Computed values

| Compound | Space group | Method | Result | expt. |
|---|---|---|---|---|
| rhombohedral germanium selenide | - | rev-vdW-DF2 | V/N 23 Å^3/atom | GeSe (Pnma): volume = 22.57 Å³/atom (diffraction) |
| Ti₄ON₃ | R3̄m | r²SCAN | ρ 5.41 g/cc; ΔE vs. competing phases 30 meV/atom; E_coh 6.62 eV atom⁻¹; density of states at the Fermi level 0.42 per eV per atom | - |
| Li2Dy3O(BO3)3 | P1 | r²SCAN | V/N 12 Å^3/atom | - |
| TlOH (thallium(I) hydroxide) | P2₁3 | r²SCAN+rVV10 | ΔE vs. competing phases -1 meV/atom | - |